Calculated properties

(11-20)-oriented Cd3S2Se surface (P3m1, no. 156), 6.4 Å film by PBE -> ionization potential 5.81 eV
Sb2Se3 (Pnma), sheet, 2 layers by PBE+D3(BJ) -> ionization potential 4.97 eV [experimental value: Sb2Se3 (orthorhombic, Pbnm setting, Pnma): ionisation energy = 5.13 eV ((100) face, XPS valence band edge and secondary electron cut-off)]
(001)-oriented YNbO4 surface (P2/c, no. 13), 10.5 Å film by HSE06@PBE -> ionization potential 8.40 eV
HgSe, film, in (110) orientation,, about 9 Å thick, with Te for the outermost Se by r2SCAN -> ionization potential 4.97 eV
(11-20)-oriented Sr2N surface (R-3m, no. 166), 7.6 Å film by r2SCAN+D3(BJ) -> ionization potential 2.12 eV
(110)-oriented NaCl-type SrTe surface, 11.7 Å film by PBEsol -> ionization potential 4.05 eV
(010)-oriented YScN2 surface (C2/m, no. 12), 8.3 Å film by PBEsol -> ionization potential 2.96 eV
Hf3TiS8 (P-3m1), sheet, 3 layers by HSE06 -> ionization potential 6.72 eV
(10-10)-oriented wurtzite MgTe surface, 12.0 Å film by PBE+D3(BJ) -> ionization potential 5.82 eV
(110)-oriented zinc-blende ZnS surface, 11.4 Å film by r2SCAN+D4 -> ionization potential 6.32 eV [experimental value: ionisation energy = 7.5 eV ((110) face, photoemission)]
(11-20)-oriented MgZnSe2 surface (R3m, no. 160), 8.1 Å film by HSE06@PBE -> ionization potential 6.58 eV
Ba2OS (R-3m), (11-20) surface, 8.3 Å film by optB86b-vdW -> ionization potential 3.95 eV
TiS3 (P21/m), sheet, 1 layer by optB88-vdW -> ionization potential 5.68 eV
(11-20)-oriented Zn3SeTe2 surface (P3m1, no. 156), 4.2 Å film by HSE06@PBE -> ionization potential 6.04 eV
Si3N4, film, in (0001) orientation,, about 7 Å thick, with Sb for the outermost N by HSE06@PBE -> ionization potential 5.73 eV
(11-20)-oriented Pb4SnSe4Te surface (R3m, no. 160), 8.7 Å film by WC -> ionization potential 4.57 eV
Hf2SnS5O, isolated sheet by RPBE (remark: doubtful) -> ionization potential 6.17 eV
(110)-oriented CsTlClI surface (P4mm, no. 99), 6.8 Å film by r2SCAN+D3(BJ) -> ionization potential 5.19 eV
ZnTe (F-43m), (110) surface, 6.5 Å film by HSE06 -> ionization potential 5.79 eV [experimental value: ionisation energy = 5.76 eV ((110) face)]
Sr2TiSnO6 (P4/mbm), (100) surface, 11.3 Å film by optB88-vdW -> ionization potential 6.19 eV
BiSbTe3 (Cm, no. 8), isolated sheet, 2 layers by PBE+D3 -> ionization potential 4.78 eV
(11-20)-oriented ScGaN2 surface (R-3m, no. 166), 7.8 Å film by PBEsol -> ionization potential 3.98 eV
(010)-oriented ZnGeN2 surface (P21/c, no. 14), 9.6 Å film by LDA -> ionization potential 6.16 eV
InTe, isolated sheet by HSE06@PBE -> ionization potential 5.80 eV
(11-20)-oriented LaAgF4 surface (R-3m, no. 166), 4.1 Å film by HSE06@PBE -> ionization potential 8.06 eV
(001)-oriented Sb2O3 surface (Pccn, no. 56), 10.8 Å film by PBEsol -> ionization potential 5.33 eV
chalcopyrite CuGaSe2 (I-42d), (110) surface, 7.9 Å film by r2SCAN -> ionization potential 5.29 eV
(001)-oriented rock-salt MgSe surface (Fm-3m, no. 225), 8.2 Å film by rSCAN -> ionization potential 5.66 eV
GaBN2 (P3m1), (11-20) surface, 4.3 Å film by r2SCAN+rVV10 -> ionization potential 5.41 eV
pyrite-type OsS2 (Pa-3), (001) surface, 8.4 Å film by PBEsol -> ionization potential 4.88 eV
(11-20)-oriented CdSnS3 surface (R-3, no. 148), 6.6 Å film by PBEsol -> ionization potential 6.27 eV
α-GeSe, isolated sheet, 1 layer by HSE06 -> ionization potential 4.79 eV [experimental value: GeSe (orthorhombic (GeS-type, Pnma)): ionisation energy = 5.47 eV (photoemission)]